## CuP2BiSe6 in P-31c, -1.5% uniaxial strain along [11-20]
PBE+D3(BJ) results
volume: 24 Å³/atom
lab value: unstrained CuP2BiSe6 (P-31c): volume 24.57 Å³/atom (293 K, diffraction)

## Sn2Ge3 in Cm, +2.25% biaxial strain in the (001) plane
GGA-PBEsol results
volume: 28 Å³/atom

## VAl$_2$O$_4$F in P3$_2$
PBE+U results
volume: 12 Å³/atom

## BaSrSnTiO$_6$ in Pmmm, +1.5% uniaxial deformation along [001]
rigid-ion Morse (force field) results
volume: 13 Å³/atom